Calculated properties

Within DFT (r2SCAN), NbGa (Pnma) is found to have a cell volume per atom of 16.5 A^3/atom.

Within MACE-MPA-0 (machine-learned potential), SiGeS<sub>4</sub> (#1) is found to have a cell volume per atom of 24.3 A^3/atom.

In<sub>3</sub>Pd<sub>3</sub>Ni<sub>4</sub> (#10) was studied in DFT-PBEsol, where its cell volume per atom equals 15.6 A^3/atom.

Hf<sub>2</sub>O (#164) was studied in DFT (LDA), where its cell volume per atom equals 14.4 A^3/atom.

Within PET-OMat-S+D3(BJ) (machine-learned potential), C6H2Cl2O4 (P21/c) (at 1.5 GPa) is found to have a cell volume per atom of 11.3 A^3/atom. Experiment gives C6H2Cl2O4 (P21/c) at ambient pressure a volume of 12.31 Å³/atom (100 K, diffraction).

Within DFT-PBEsol, MgSrBaS<sub>2</sub>I<sub>2</sub> (#107) is found to have a cell volume per atom of 29.6 A^3/atom.

Within hybrid DFT (HSE06), Ni<sub>3</sub>Co<sub>6</sub>NbTi<sub>2</sub> (#160) (-0.5% equibiaxial strain in (11-20)) is found to have a cell volume per atom of 11.2 A^3/atom.

Within PET-MAD-S 1.6 (machine-learned potential), A15 V3Sn (Pm-3n) (-1.2% uniaxial strain along [111]) is found to have a cell volume per atom of 14.9 A^3/atom. Measurements on unstrained V3Sn (Pm-3n) find a volume of 15.39 Å³/atom (diffraction).

Ga<sub>4</sub>InP<sub>2</sub>Sb<sub>3</sub> (#44) was studied in PET-MAD-S 1.6 (machine-learned potential), where its cell volume per atom equals 26.1 A^3/atom.

Zn<sub>4</sub>Mg<sub>2</sub>Se<sub>4</sub>TeS (#8) was studied in PET-OMat-S (machine-learned potential), where its cell volume per atom equals 25.1 A^3/atom.

Within DFT-PBEsol, Cu2HgSiSeTe3 (P1) is found to have a cell volume per atom of 26.1 A^3/atom.

Within optB88-vdW, PdS<sub>2</sub>Br<sub>6</sub> (#2) (8 GPa) is found to have a cell volume per atom of 22.4 A^3/atom.

Within DFT (r2SCAN), Hg<sub>3</sub>Cd<sub>2</sub>S<sub>2</sub>Te<sub>3</sub> (#44) (4.5 GPa) is found to have a cell volume per atom of 23.8 A^3/atom.

Within DFT (r2SCAN), Sb<sub>4</sub>Ta<sub>2</sub>O<sub>11</sub> (#2) (+3% equibiaxial strain in (001)) is found to have a cell volume per atom of 15.3 A^3/atom.

Pd<sub>2</sub>UGe<sub>2</sub> (#139) was studied in DFT-PBEsol, where its cell volume per atom equals 17.5 A^3/atom.

La3Y3P2As4 (C2) (-1.5% uniaxial strain along [010]) was studied in SevenNet-0 (machine-learned potential), where its cell volume per atom equals 26.4 A^3/atom.

Within rev-vdW-DF2, Hf3TiSe8 (R-3m) is found to have a cell volume per atom of 24.8 A^3/atom.

Within Stillinger-Weber (force field), Cd2HgS2Te (Cm) (at 2 GPa) is found to have a cell volume per atom of 26.7 A^3/atom.

Within DFT-PBEsol, GeSiO<sub>4</sub> (#113) (+0.8% equibiaxial strain in (001)) is found to have a cell volume per atom of 8.8 A^3/atom.

Al<sub>2</sub>BaGeO<sub>6</sub> (#148) was studied in DFT-PBEsol, where its cell volume per atom equals 13.1 A^3/atom.

Within DFT-PBEsol, Al<sub>3</sub>Lu<sub>2</sub>P<sub>3</sub>S<sub>3</sub> (#25) is found to have a cell volume per atom of 24.4 A^3/atom.

MoTa<sub>7</sub> (#166) (+2.4% [1-100] uniaxial strain) was studied in DFT (r2SCAN), where its cell volume per atom equals 17.9 A^3/atom.

Within DFT (LDA), alpha-TeO<sub>2</sub> (#92) is found to have a cell volume per atom of 13.7 A^3/atom. As measured, TeO2 (P41212) has a volume of 14.70 Å³/atom (diffraction).

Within HSE06+D3, C<sub>6</sub>H<sub>6</sub>In<sub>2</sub>F<sub>2</sub>Se<sub>4</sub> (#2) (1 GPa) is found to have a cell volume per atom of 15.9 A^3/atom.

Within DFT (r2SCAN), VBiBa<sub>2</sub>N<sub>4</sub> (#99) is found to have a cell volume per atom of 18.0 A^3/atom.

In<sub>4</sub>BN<sub>2</sub>As<sub>3</sub> (#160) was studied in PET-OMAD-S (machine-learned potential), where its cell volume per atom equals 19.8 A^3/atom.

Within rVV10, GaCuSb (#107) is found to have a cell volume per atom of 20.5 A^3/atom.

PdMoTiHf (#99) (+3.6% equibiaxial strain in (001)) was studied in GAM, where its cell volume per atom equals 18.1 A^3/atom.

Within rVV10, CClN (#107) is found to have a cell volume per atom of 22.5 A^3/atom. As measured, CClN (Pmmn) has a volume of 21.63 Å³/atom (diffraction).

Ag<sub>3</sub>Cu<sub>3</sub>La<sub>2</sub>Sr (#189) (+0.8% [11-20] uniaxial strain) was studied in DFT (r2SCAN), where its cell volume per atom equals 23.3 A^3/atom.

Within DFT-PBEsol, PbHgSSe (#10) (1.5 GPa) is found to have a cell volume per atom of 23.7 A^3/atom.

Within rVV10, CB<sub>4</sub>Cl<sub>6</sub>O (#160) (4 GPa) is found to have a cell volume per atom of 17.5 A^3/atom. Experimentally, CB4Cl6O (R3m) at ambient pressure has a volume of 22.69 Å³/atom (292 K, diffraction).